First-principles data

FeB-type TiSi, (0 0 1) face, thickness t = 5.0 Å by LDA -> calculated band gap 0.0 eV [observed: bulk TiSi (Pnma): band gap 0 eV (metallic, no gap)]
ordered GeSe0.75Te0.25, Al_Ge center (next to 2 Se and 1 Te) in a sheet, site fraction 1/16 by WC (remark: doubtful) -> work function 3.9 eV
MnFe (Pm-3m), (110) surface, 5.9 Å film by MACE-MPA-0 (machine-learned potential) -> surface energy 2.5 J/m²
Sr4Hf2ZrTiO12 (P4/m) by GGA-PBEsol -> mean electronic relative permittivity 4.902
Ga2AlSb3 (No. 20), (1 1 0) face, thickness t = 11.6 Å by r2SCAN+D3(BJ)-ATM -> calculated smallest direct gap 0.681 eV
rhombohedral InSe, atomically thin sheet, 2-layer slab by HSE06@PBE -> calculated band gap 1.6 eV [observed: InSe (gamma, layered, R3m): optical gap 1.55 eV (few layers, 4 layers, 300 K, photoluminescence)]
LuSc3Os8 (No. 156) by PET-OMat-S (machine-learned potential) -> transverse speed of sound in a polycrystal 2.034 km/s, elastic Debye temperature 265.6 K
Ag2InGaTe4 (I-4), Sn substituting for Ga, 1 in 5 by HSEsol -> largest spin moment on one atom 0.088 μB
YFeCoB2 (No. 119) by MACE-MPA-0 (machine-learned potential) -> volume 12 Å³ per atom
greenockite (CdS), (10-10) face, thickness t = 14.6 Å by LDA -> ionization potential 6.0 eV [observed: CdS (P63mc): ionisation energy 7.21 eV]
NbW3Se8 (Pmm2) by RPBE (remark: doubtful: it includes the strain energy of another functional's geometry) -> energy of formation -0.5 eV per atom
GdLaO3 (No. 156) by GGA-PBEsol -> volume 15 Å³ per atom
ZnBi2Te4 (R-3m), sheet, 1 layer by rev-vdW-DF2 -> mean distance to the nearest neighbour 2.990 Å, height between the outermost atoms 10.84 Å, lattice constant a 4.307 Å
B20 RuSi, (0 0 1) face, thickness t = 9.4 Å by SCAN (remark: doubtful: it includes the strain energy of another functional's geometry) -> surface energy 2.4 J/m²
Zn2Hg2S3Se (No. 25) by GGA-PBE -> volume 24 Å³ per atom
CoPdNi (No. 156), neutral Vac_Pd center, 27-atom simulation cell, with respect to the elemental phases by r2SCAN+rVV10 (remark: doubtful: it includes the strain energy of another functional's geometry) -> defect formation energy 1.2 eV